| Formula | Symmetry | Method | Result | experimental value |
|---|---|---|---|---|
| Ac1 Cs2 S4 U1 | P2/m | HSE | computed electronic band gap 0.82 eV | - |
| K3V(PO4)2 | P-3m1 | r²SCAN+U | in-plane (ab) electron effective mass 3.3 m₀ | - |
| Ac1 Bi1 Cs2 Se4 | P2/m | r²SCAN+rVV10 shifted to the HSE06 gap | computed absorption onset energy minus bandgap 0.41 eV; direct absorption edge (α = 10 μm⁻¹) 2.93 eV; 589 nm absorption coefficient due to k-conserving transitions 0.00 per μm; ideal solar cell efficiency η (thickness L = 0.5 μm, direct absorption) 8.1 % | - |
| Am1 O4 Sr2 | Pbam | r²SCAN | mean atoms-in-molecules (AIM) basin volume for Sr 16.9 Å^3; mean atoms-in-molecules (AIM) basin volume for Am 16.3 Å^3; mean atoms-in-molecules (AIM) basin volume for O 15.6 Å^3 | - |
| C14H11BrN2O4 | P-1 | r²SCAN+rVV10 | electric field gradient Vzz at Br 74.3 ×10²¹ V/m²; electric field gradient asymmetry η at the bromine nucleus 0.16; Br NQCC (absolute value) 555 MHz; highest zero-field quadrupole resonance frequency of the Br nuclei 279 MHz | - |
| Ag3 Sc2 Y3 | Immm | r²SCAN | atomic volume 24.1 Å³/atom | - |
| Ba2IrPdZn6 | Fm-3m | r²SCAN | D(EF) with spin-orbit interaction 0.23 per eV per atom | - |
| Pt3Au2 | R-3m | r²SCAN | density of states at the Fermi energy 1.03 per eV per atom | - |
| Al16 La2 Ni9 | Immm | r²SCAN | unscreened plasma frequency 3.97 eV; rms electron group velocity at EF 5.42 ×10⁵ m/s; electrical resistivity times electron MFP 17.8 ×10⁻¹⁶ Ω m²; minimum plasma frequency 2.31 eV; ωp,max 5.58 eV; best-axis ρλ 9.49 ×10⁻¹⁶ Ω m² | - |
| Ag6 Sn1 | R-3m | r²SCAN | volume-normalised absorption cross-section of a small spherical particle in water over 400–700 nm 21 μm²/μm³; volume-normalised absorption cross-section of a small spherical particle in water over 700–1350 nm 3.4 μm²/μm³ | - |
| Mg2 Te3 | C2/c | r²SCAN+rVV10 | hole eff. mass (b direction) 0.47 m₀; hole effective mass at 6° from the a* axis 0.75 m₀; hole effective mass at 6° from the c axis 2.5 m₀ | - |
| Ge2 Sr3 Zn1 | Pnma | r²SCAN | unscreened plasma frequency 1.23 eV; rms electron group velocity at EF 2.22 ×10⁵ m/s; electrical resistivity times electron MFP 89.5 ×10⁻¹⁶ Ω m²; minimum plasma frequency 0.47 eV; ωp,max 2.01 eV; best-axis ρλ 38.0 ×10⁻¹⁶ Ω m² | - |
| Cd6 Sb12 Sr11 | C2/m | r²SCAN+rVV10 | atomic volume 32.2 Å³/atom | volume 32.08 Å³/atom (diffraction) |
| Au2 Ba1 In1 S4 | I222 | r²SCAN+rVV10 | formation energy -0.88 eV per atom | - |
| Ga1 Ir2 La1 Si1 | P4/nmm | r²SCAN | density of states at the Fermi energy 0.62 per eV per atom | - |
| Co2 Sc1 Zr1 | Fm-3m | r²SCAN | Sc atomic magnetic moment μ(Sc) -0.30 μB; Zr atomic magnetic moment μ(Zr) -0.32 μB; Co atomic magnetic moment μ(Co) 1.30 μB | - |